Formula; Symmetry; Case; Method; Result; expt.
silicon carbide; Pmma, no. 51; (100) surface plane, 4.5 Å film; r2SCAN; "mean nearest-neighbor separation 1.742 Å; geometric slab thickness excluding atomic radii 3.194 Å; separation of the closest pair of atoms 1.506 Å"; -
CaMgH4; P21/m, no. 11; neutral V_H defect (site 3 of 4), 24-atom cell; PBE0@PBE; "computed energy gap between occupied and unoccupied states 1.788 eV; net magnetic moment of the simulation cell (spin only) 1 μ_B; maximum site-projected spin moment 0.056 μ_B"; -
yttrium indium oxide; R32, no. 155; -; PBEsol; atomic volume 13.6 Å³/atom; YInO3 (P63cm): volume 13.86 Å³/atom (diffraction)
TaNb2CN2; Imm2, no. 44; (010) surface plane, 8.8 Å film; r2SCAN; mean density of states in a window of roughly ±0.2 eV centred on E_F 0.402 states/eV per atom; -
NbWSe4; C2/m, no. 12; -; r²SCAN+D3(BJ); mean density of states in a window of roughly ±0.4 eV centred on E_F 0.431 states/eV per atom; -
hexagonal tungsten carbide; -; O_C defect, 1 in 18; r²SCAN+rVV10; substitution energy E_sub -1.92 eV; -
ScGa2AlO6; R3, no. 146; Si_Ga defect (site 2 of 2), 1 in 8; PET-OMat-S (machine-learned potential); substitution energy E_sub -0.90 eV; -
AgCu2Al3; C2, no. 5; -; PET-OMat-S (machine-learned potential); minimum optical phonon frequency ω_min at the Γ point (imaginary modes negative) 78.38 1/cm; -